Calculated properties

[r²SCAN] Ni₂P in P6̄2m: volume per atom = 10.9 Å^3/atom; vs experiment: volume 11.17 Å³/atom (diffraction)
[r²SCAN] MnCo10B3 in Fm-3m, interstitial P: interstitial phosphorus binding energy = 0.74 eV, ΔV on adding one P atom = 2.2 Å^3, change in the cell's net magnetic moment due to a single phosphorus interstitial = -3.07 Bohr magnetons
[r²SCAN] Hf₂Zn in I4/mmm: density ρ = 11.98 g/cm^3, energy above the convex hull of competing phases = -14 meV atom⁻¹, cohesive energy = 4.93 eV/atom, total DOS at the Fermi energy = 0.67 per eV per atom
[r2SCAN+rVV10] La(CN₂)Cl in P2₁/m: self-trapped hole level depth = 1.07 eV, E_ST(h⁺) = 0.41 eV